crystal, symmetry, system, measured, method, volume per atom [Å^3/atom]
rutile TiO2, P42/mnm, -1% biaxial strain in the (001) plane, unstrained TiO2 (P42/mnm): volume 10.41 Å³/atom (diffraction), r²SCAN+D3(BJ), 10.2